Calculated properties

hafnium diselenide(001) slab in #14, t_film = 12.9 Å by GGA-PBE -> electron affinity 4.35 eV
CuAuSn, (001) film, approx. thickness 13 Å, Sb instead of the outermost Sn by GGA-PBE (remark: doubtful) -> density of states within about 0.2 eV of the Fermi level 0.494 states/eV per atom
tungsten sulfoselenide in #12, Sb_Se center (site 1 of 2), sublattice concentration 1/8 by HSE (remark: doubtful) -> net spin moment of the cell 0.000 μB, largest spin moment on one atom 0.000 μB
Li2SnN2 in #164 by PET-OMAD-S (machine-learned potential) -> formation energy -0.38 eV per atom
HfTi3O8 in Cm, N substituting for O (site 1 of 8), 1 in 24 by DFT-LDA (remark: doubtful: it includes the strain energy of another functional's geometry) -> substitution energy 5.73 eV
TaNbCN(11-20) slab in #156, t_film = 6.0 Å by GGA-PBE -> density of states within about 0.2 eV of the Fermi level 0.652 states/eV per atom
ScAu2, (001) film, about 13 Å thick, with Cu for the outermost Au by GGA-PBE (remark: doubtful) -> density of states within about 0.2 eV of the Fermi level 0.677 states/eV per atom
RuNiAl6(11-20) slab in #187, t_film = 10.4 Å by DFT-LDA -> density of states within about 0.2 eV of the Fermi level 0.312 states/eV per atom
chalcopyrite ZnGeAs2 in I-42d by MACE-MPA-0 (machine-learned potential) -> volume 23.5 Å³ per atom [measured: volume = 22.40 Å³/atom (diffraction)]
Mn2CoZnF8 in #10 by GGA-PBEsol (remark: doubtful: it includes the strain energy of another functional's geometry) -> energy of mixing from Co3ZnF8 and Mn3ZnF8 in the P2/m structure 5.029 meV/atom
MnCoF4, (100) film, about 10 Å thick ({110} on the underlying tetragonal axes), with Br for the outermost F by PBE+U -> electron affinity 4.54 eV
NaSi2N3 in #36 by GGA-PBEsol -> theoretical widest gap near the Fermi level 4.221 eV, theoretical gap between filled and empty levels 4.221 eV
MgZnO2(010) slab in #26, t_film = 16.8 Å by optB88-vdW -> theoretical band gap 1.84 eV [measured: Mg0.5Zn0.5O (alloy): band gap = 4.5 eV (film, metastable solid solution)]
SrZnNF in P4/nmm, (100) surface, 5.5 Å film by r²SCAN -> ionization potential 3.50 eV
Pt2Ni3(001) slab in #12, t_film = 12.4 Å by GGA-PBEsol -> net magnetic moment 0.56 μB per atom
titanium digermanide(010) slab in #71, t_film = 8.8 Å by GGA-PBE (remark: doubtful: it includes the strain energy of another functional's geometry) -> surface energy 1.25 J/m²